Simulation summary

HSE predicts that Cs3Li2GeAs3 [C2/m] has a theoretical band gap of 1.50 eV.
HSE gives Li7TlCo8C32O32 [R3m] a theoretical band gap of 4.43 eV.
HSE gives tetragonal As2O5 [P4_12_12, no. 92] a theoretical band gap of 3.73 eV.
r²SCAN predicts that trigonal HfRh2Pt6 [P-31m, no. 162] has a theoretical band gap of 0.00 eV.
optB86b-vdW predicts that tetragonal Ta2WAu2 [I4/mmm, no. 139] has a theoretical band gap of 0.00 eV.
an optimally tuned hybrid with spin-orbit coupling gives monoclinic NaCdAlP2 [P2/m, no. 10] a theoretical band gap of 2.14 eV.
Measurements on CdTe (F-43m) find a band gap of 1.5 eV (zinc blende). DD-r2SCANH with spin-orbit coupling gives sphalerite-type CdTe a theoretical band gap of 1.50 eV.
HSE gives Ca(PF6)2 [P-4m2] a theoretical band gap of 10.34 eV.
HSE gives hexagonal KCuTe [P6_3/mmc, no. 194] a theoretical band gap of 1.75 eV.
HSE gives monoclinic ZnSc4In2SnS12 [P2_1, no. 4] a theoretical band gap of 2.86 eV.
HSE predicts that orthorhombic Sr2BeSb2 [Pnma, no. 62] has a theoretical band gap of 0.37 eV.
r²SCAN gives tetragonal SrFeSi [P4/nmm, no. 129] (no spin) a theoretical band gap of 0.00 eV.
In experiments on AgRhO2 (R-3m), the band gap is 1.7 eV (powder, diffuse reflectance). HSE gives 3R-AgRhO2 a theoretical band gap of 2.13 eV.
HSE predicts that rhombohedral Tl3AsO3 [R3m, no. 160] has a theoretical band gap of 1.83 eV.
r2SCAN+rVV10 gives Sr3N2H4 [R-3m] a theoretical band gap of 2.35 eV.
r²SCAN gives cubic MnRuIrSn [F-43m, no. 216] a theoretical band gap of 0.00 eV.
HSE predicts that tetragonal Zn2AsCl [I-42d, no. 122] has a theoretical band gap of 2.29 eV.
evGW0 predicts that monoclinic Ga8SbBr8Cl7 [P2, no. 3] has a theoretical band gap of 2.59 eV.
HSE predicts that Ba4Zr3TiO12 [P4/mmm] has a theoretical band gap of 3.33 eV.
HSE gives orthorhombic Mg3Sb2As2O6F6 [Fmm2, no. 42] a theoretical band gap of 4.79 eV.
HSE gives monoclinic K2PbZnO4 [P2/c, no. 13] a theoretical band gap of 2.62 eV.
r2SCAN+U+rVV10 predicts that monoclinic Cu(NO3)2 [P2_1/c, no. 14] has a theoretical band gap of 1.82 eV.
HSE gives monoclinic CsC5 [C2/m, no. 12] a theoretical band gap of 0.00 eV.
HSE predicts that tetragonal Ca4Bi4WO13 [P4/m, no. 83] has a theoretical band gap of 2.59 eV.
HSE gives tetragonal Ba3ScHfZrO8F [P4mm, no. 99] a theoretical band gap of 4.33 eV.
HSE predicts that triclinic CuHgZn2InS5 [P1, no. 1] has a theoretical band gap of 1.51 eV.
r2SCANh gives Ag24PoS7Br8 [P-1] a theoretical band gap of 1.05 eV.
r2SCAN+rVV10 predicts that monoclinic BiHf7Si7O27(BO3)(O2) [Pm, no. 6] has a theoretical band gap of 2.78 eV.
r²SCAN predicts that orthorhombic Sc2ZrN2 [Immm, no. 71] has a theoretical band gap of 0.00 eV.
HSE predicts that Li3In4N4 [R3m] has a theoretical band gap of 1.06 eV.
HSE predicts that InAlGe2Se2 [R3m] has a theoretical band gap of 1.30 eV.
HSE predicts that monoclinic SiHSeF [Pm, no. 6] has a theoretical band gap of 4.36 eV.